- InAlBN3 in P-3m1, on the lattice of GaAlBN3: hybrid DFT (HSE06) calculated band-gap energy 0.00 eV
- lead fluoride PbF₄ in #139, at 8 GPa: PBE+D3(BJ) (remark: doubtful) static relative permittivity 18.1
- Sc₂GeSiO₇ in #8: DFT (r2SCAN) lattice parameter a 6.536 Å, lattice constant b 8.623 Å, lattice constant c 4.816 Å, crystallographic density D_x 3.794 g/cm3, mean nearest-neighbor separation 1.749 Å, β (conventional cell) 102.6 °
- TaNbN2 in C2/m, -2.4% uniaxial strain along [100], other dimensions held: DFT (r2SCAN) mean nearest-neighbor separation 2.126 Å, minimum distance from N to its nearest neighbors 2.055 Å, distance from N to its farthest first-shell neighbor 2.356 Å
- open-framework Si (Si24) in #63, -1.2% uniaxial strain along [010]: SCC-DFTB (tight binding) V/N 21.8 Å³/atom; vs observed: unstrained Si (Fd-3m): volume 20.02 Å³/atom (diffraction)
- ordered Ba₀.₅Sr₀.₅HfO₃ in #123, -1.2% uniaxial strain along [001]: DFT-PBEsol electron effective mass m* 0.45 m₀
- Ba₂CsPI₂ in #187: SevenNet-l3i5 (machine-learned potential) V/N 46.0 Å³/atom
- cobalt tin silicide Co₃Sn₃Si in #8: PET-OMat-S (machine-learned potential) V/N 17.0 Å³/atom
- CSi₅ in #156: GFN1-xTB (tight binding) V/N 18.3 Å³/atom
- ordered W₀.₂₅Mo₀.₇₅S₂ in #187, +1% biaxial strain in the (0001) plane: PBE+D3(BJ) electron effective mass m* 0.64 m₀
- Cd3In in Pm-3m, on the lattice of Ag3In: DFT (r2SCAN) bulk modulus K 145 GPa
- thallium calcium chloride TlCaCl₃ in #221, on the lattice of CsCaCl3: MACE-MPA-0 (machine-learned potential) bulk modulus K 20 GPa
- zirconium vanadium fluoride ZrVF₆ in #225: PW91 largest atomic spin magnetic moment 2.398 Bohr magnetons
- vanadium aluminum selenide V₄AlSe₈ in #216: DFT (r2SCAN) (remark: doubtful: it includes the strain energy of another functional's geometry) formation energy from the elements -0.97 eV/atom
- barium tin oxide BaSn₃O₄ in #8, on the lattice of PbSn3O4: HSE03 calculated E_g (direct) 1.286 eV
- beryllium hafnium silicide BeHfSi in #194: DFT-PBEsol lattice parameter a 3.686 Å, lattice constant c 7.042 Å, crystallographic density D_x 8.642 g/cm3, mean nearest-neighbor separation 2.339 Å